First-principles data

In3Al2As5 (R3m), +1.5% uniaxial strain along [0001] / evGW0@r²SCAN / theoretical band gap: 0.96 eV
HfWS2Te2 (P-6m2) / rVV10 / frequency of the lowest Γ-point optical mode (negative values denote imaginary frequencies): 21.33 cm⁻¹
thortveitite-type yttrium disilicate, +1.5% biaxial strain in the (100) plane / PET-OMAD-S (machine-learned potential) / atomic volume: 13.2 Å³/atom [measured: unstrained Y2Si2O7 (C2/m): volume = 12.91 Å³/atom (100 K, diffraction)]
V6Cu3Ag (Amm2) / r²SCAN / atomic volume: 13.1 Å³/atom
Sc2ZnO4 (R3m, No. 160) / PBEsol0 / theoretical E_g (direct): 5.335 eV
D022 titanium trialuminide (I4/mmm, No. 139) / revTPSS / near-Fermi-level density of states (DOS, window half-width ≈ 0.2 eV): 0.429 states/eV per atom / mean magnitude of the group velocity on the Fermi surface: 4.709 10⁵ m/s
ordered Ga0.75Al0.25P0.5Sb0.5 (Cmm2, No. 35), +1.5% uniaxial strain along [001] / HSE / frequency of the lowest Γ-point optical mode (negative values denote imaginary frequencies): 72.15 cm⁻¹
sphalerite-type cadmium selenide, -1.6% uniaxial strain along [111] / r²SCAN / theoretical band gap: 0.98 eV [measured: unstrained CdSe (zincblende, F-43m): band gap = 1.7 eV (300 K)]
In3PAsSb (Cm) / GGA-PBEsol / atomic volume: 29.2 Å³/atom
Ti3Mo2WB6 (C2, No. 5) / HISS / atomic volume: 10.0 Å³/atom
NaHF (C2/m) / HSE (remark: doubtful: it includes the strain energy of another functional's geometry) / E_f: -1.82 eV per atom
Mo6IrPt (Pm-3, No. 200) / PBEsol+DMFT / largest long-lived d-shell local moment in the paramagnetic state: 0.158 Bohr magnetons / largest equal-time local magnetic moment of any d shell: 1.776 Bohr magnetons / m*/m_band: 1.121
ordered Ba0.5Sr1.5N2Cl (P1, No. 1) / PET-OMAD-S (machine-learned potential) / transverse elastic wave velocity in the polycrystal: 2.253 km/s / Debye temperature Θ_D from the average sound velocity: 274.5 K
silicon phosphide (P63/mmc, No. 194) / LDA (remark: doubtful: it includes the strain energy of another functional's geometry) / ΔE (vs. R-3m phase): 119.9 meV/atom
SnPb4SeTe4 (C2/m, No. 12) / GGA-PBEsol (remark: doubtful: the gap is so narrow that the bands may be inverted) / electron band mass: 0.11 m₀
K2BaMoWO8 (R3m, No. 160) / HISS (remark: doubtful: the cell and its end members may not have kept one structure) / alloy formation enthalpy from the R-3m parent compounds K2BaMo2O8 and K2BaW2O8: 0.141 meV/atom
ordered InP0.2Sb0.8 (R3m, No. 160) / GGA-PBEsol / bulk modulus K: 46 GPa
CuHg2AlSe4 (I-4) / LDA / frequency of the lowest Γ-point optical mode (negative values denote imaginary frequencies): 32.05 cm⁻¹
ordered TiS0.5Se1.5 (P-3m1, No. 164) / LDA / atomic volume: 19.3 Å³/atom
TiSn3SSe7 (P3m1) / PET-OMat-S+D3(BJ) (machine-learned potential) / E_f: -0.55 eV per atom
GaAl2N3 (Immm, No. 71), -2.4% uniaxial strain along [010], other dimensions held / LDA (VWN) / theoretical band gap: 2.79 eV [measured: GaAl2N3 (alloy, P63mc): band gap = 4.87 eV (film, optical transmittance and reflectance)]
calcium telluride (P63/mmc, No. 194) / HSE / theoretical E_g (direct): 2.901 eV
Ti3VC2As2 (P3m1) / PET-OMAD-S (machine-learned potential) / second-order elastic constant C44: 158.9 GPa / Poisson's ratio ν_H in the Hill approximation: 0.257 / longitudinal wave velocity of the polycrystalline aggregate: 7.133 km/s / transverse elastic wave velocity in the polycrystal: 4.082 km/s / Debye temperature Θ_D from the average sound velocity: 581.2 K
AuRhCu2 (P4/mmm, No. 123) / GGA-PBEsol / second-order elastic constant C13: 192.7 GPa / second-order elastic constant C33: 193.3 GPa / second-order elastic constant C44: 114.3 GPa / Drude plasma energy ħω_p along the c axis: 5.157 eV / directionally averaged resistivity–mean free path product: 9.685 10⁻¹⁶ Ω m² / ab-plane ρ × λ: 9.895 10⁻¹⁶ Ω m²